Calculated properties

According to r2SCAN, Sn2PbSi (P-6m2, #187) (uniaxially strained by -3% along [0001], zero transverse strain) (remark: doubtful) has a mean density of states in a window of roughly ±0.2 eV centred on E_F of 0.160 states/eV per atom.
Measurements on unstrained ZnSe (zinc blende, F-43m) find a highest zone-centre phonon of 205 cm⁻¹ (powder, 300 K, Raman scattering). At the r2SCAN level, zinc monoselenide (P3m1, #156) (under biaxial strain of +3% in the (0001) plane) (remark: without LO-TO splitting) shows an ω_max(Γ) of 239 cm⁻¹.